1. Ni4Al in I4/m: RPA@r2SCAN enthalpy of formation -0.26 eV/atom
2. Cs2ThCl6 in Fm-3m: r²SCAN enthalpy of formation -2.47 eV/atom [experimental value: Cs2ThCl6 (P-3m1): formation enthalpy = -2128 kJ/mol (298 K, solution calorimetry in hydrochloric acid)]
3. Mg3Pt3Zn2 in Immm: PET-OMat-S (machine-learned potential) enthalpy of formation -0.68 eV/atom
4. Ga4Al2N5P in Cm: LDA (remark: doubtful: it includes the strain energy of another functional's geometry) enthalpy of formation -0.76 eV/atom
5. Ga4N2PAs in Cm: WC (remark: doubtful: it includes the strain energy of another functional's geometry) enthalpy of formation -0.23 eV/atom
6. Al2PAs in P1: HSE enthalpy of formation -0.68 eV/atom
7. Au5Zn4Ge in P4/mmm: PET-OMat-S (machine-learned potential) (remark: doubtful: it relaxed to a cell whose proportions differ from the given one's by over 8%) enthalpy of formation -0.15 eV/atom
8. Ag3SeO3F3 in R3: r²SCAN enthalpy of formation -0.84 eV/atom
9. Zr4AsSe5 in C2/m: optB86b-vdW (remark: doubtful: it includes the strain energy of another functional's geometry) enthalpy of formation -1.32 eV/atom
10. LiRhSi2O6 in R3: HSE enthalpy of formation -2.08 eV/atom
11. Li5PS in P4/mmm: HSE enthalpy of formation -1.02 eV/atom
12. FeIn3 in P4_2/mnm: r²SCAN enthalpy of formation 0.14 eV/atom
13. AgZn5 in P4/mmm: LAK (remark: doubtful: it includes the strain energy of another functional's geometry) enthalpy of formation 0.06 eV/atom
14. TaNbCo2Ag4 in P-4m2: r²SCAN enthalpy of formation 0.47 eV/atom
15. V6AlSn in P-3: HSE (remark: doubtful: it includes the strain energy of another functional's geometry) enthalpy of formation -0.17 eV/atom
16. Zr3TeS5 in P31m: HSE06+D3(BJ) (remark: doubtful: it includes the strain energy of another functional's geometry) enthalpy of formation -1.68 eV/atom
17. SnGe3P4 in C2/m: r2SCAN+D3(BJ) enthalpy of formation 0.04 eV/atom
18. Sr2Zn2GeSn in P-6m2: SG4 enthalpy of formation -0.51 eV/atom
19. AgCuIn2S4 in P1: MACE-MPA-0 (machine-learned potential) enthalpy of formation -0.44 eV/atom
20. La4GeAsSe2 in Imma, Imma ordering, 46% unlike pairs: SevenNet-0 (machine-learned potential) enthalpy of formation -1.66 eV/atom
21. Pd2AgCu3 in I4/mmm, I4/mmm order with 67% unlike pairs: MACE-MPA-0 (machine-learned potential) enthalpy of formation -0.07 eV/atom
22. YSc2InN4 in Pmmm: GGA-PBEsol enthalpy of formation -1.41 eV/atom
23. Hf4ZrS6Se4 in P3m1: rev-vdW-DF2 enthalpy of formation -1.58 eV/atom
24. Zr2TiCo2Si3 in Cmc21: GGA-PBEsol enthalpy of formation -0.91 eV/atom